Simulation summary

Compound & Symmetry & Case & Functional & Volume per atom [A^3/atom] & measured \\
\hline
wurtzite-derived Mg$_2$PN$_3$ & - & -1% (100) biaxial strain & TM & 10.6 & unstrained Mg2PN3 (Cmc21): volume = 10.87 Å³/atom (diffraction) \\
PdPt & Pmmn & - & PBEsol & 14.7 & - \\
TiGa$_2$Al$_2$O$_8$ & C2/m & - & r2SCAN & 10.8 & - \\
AuI & F-43m & - & PET-OMAD-S+D3(BJ) (machine-learned potential) & 31.2 & AuI (P42/ncm): volume = 32.48 Å³/atom (diffraction) \\
GaTi & Amm2 & - & PBEsol & 15.2 & - \\
CdBa$_2$O$_3$ & Immm & - & r2SCAN & 18.8 & - \\
AlInSe$_2$Te & Cm & -1.6% (001) biaxial strain & r2SCAN+D3(BJ) & 25.4 & - \\
GaInAs$_2$ & I-42d & - & r2SCAN & 25.5 & - \\
HgLiI$_3$ & C2/m & - & PET-OMat-S+D3(BJ) (machine-learned potential) & 35.5 & - \\
α-CO & - & - & r2SCAN+D3(BJ)-ATM & 21.0 & - \\
PtPd$_7$B$_4$ & Cm & - & MACE-MPA-0 (machine-learned potential) & 13.1 & - \\
RbCdSbBr5Cl & P1 & - & r2SCAN & 37.2 & - \\
Zn4S3Te & Cm & - & Stillinger-Weber (force field) & 22.2 & - \\
GaAl2N3 & I-4m2 & -3% uniaxial strain along [001] & r2SCAN & 10.6 & - \\
AgKAsCl$_6$ & C2 & - & optB88-vdW & 28.3 & - \\
PdCaO$_3$ & Cmcm & - & r2SCAN & 11.2 & - \\